Simulation summary

Crystal, Symmetry, System, Functional, Remark, Result, experimental value
1T-TiSe2, "P-3m1, no. 164", "at 4 GPa, starting from the P-3c1 structure", HSE06+D3(BJ), doubtful: it includes the strain energy of another functional's geometry, H − H(R-3m) -100.3 meV/atom, -
NiAs-type MgTe, -, +3% equibiaxial strain in (0001), AM05, -, calculated band gap Eg 0.6 eV, unstrained MgTe (F-43m): band gap 3.67 eV (2 K)
SrPd4O8, "R-3m, no. 166", "+3% biaxial strain in (0001), no Poisson relaxation", AM05, "doubtful: the average over energy may be far from the value at the Fermi level itself, and can even change the other way", electronic DOS in a window of about ±0.4 eV centered on the Fermi energy 0.732 states/eV per atom, -
Sn3SSe3Te2, "P3m1, no. 156", "P3m1 ordered phase, 12% dissimilar pairs", HSE06+D3(BJ), doubtful: it includes the strain energy of another functional's geometry, energy per atom referenced to the P3m1-ordered phase with 25% unlike pairs -0.779 meV/atom, -
C5FeO5, C2/c, at 4 GPa, HSE06+D3, -, cell volume per atom 13 Å3/atom, C5FeO5 (C2/c) at ambient pressure: volume 16.01 Å³/atom (diffraction)
ZrSe3, "P21/m, no. 11", -, vdW-DF-C09, -, cell volume per atom 23 Å3/atom, volume 23.89 Å³/atom (diffraction)
Fe9Co2Pd, "P4/mmm, no. 123", -, EAM (force field), -, cell volume per atom 12 Å3/atom, -
Cu5In2, "Cccm, no. 66", -, PBEsol, -, electronic DOS in a window of about ±0.4 eV centered on the Fermi energy 0.316 states/eV per atom, -
Li2Al2SeS3, "Amm2, no. 38", "P1 ordered phase, 50% dissimilar pairs", r²SCAN, -, formation energy per atom -1.3 eV per atom, -
TiSn3S7Se, "R3m, no. 160", [0001] axis strained uniaxially by +2%, WC, -, calculated band gap Eg 0.4 eV, -
USb2, "P4/nmm, no. 129", -, HSE06, not the ground state; doubtful: it includes the strain energy of another functional's geometry, energy relative to the Pnma phase 19.41 meV/atom, -
C2H4S2, "Pna21, no. 33", shear strain of +0.75% between the [010] and [100] directions, r2SCAN+D4, doubtful: the cell may not be fully relaxed, conduction-band effective mass 2.47 m₀, -
RuAgCo, "Pmm2, no. 25", -, TPSS, -, formation energy per atom 0.4 eV per atom, -
Y4CdAuZn2, "Pmm2, no. 25", +0.75% equibiaxial strain in (100), r²SCAN, -, d_max from Au to its first coordination shell 3.138 Å; strain perpendicular to the (100) plane -0.804 %, -
Li2MnCl4, "I-42m, no. 121", +0.8% equibiaxial strain in (001), MACE-MPA-0 (machine-learned potential), -, strain-induced change in total energy 0.129 meV/atom; average of the two in-plane principal stresses (tension taken as positive) 0.099 GPa, -
WNi8, "I4/mmm, no. 139", "ε = +2.4% along [100], all other strain components zero", N12, -, electronic DOS in a window of about ±0.2 eV centered on the Fermi energy 1.159 states/eV per atom; strain-induced change in total energy 6.313 meV/atom; uniaxial stress (tension positive) 8.000 GPa, -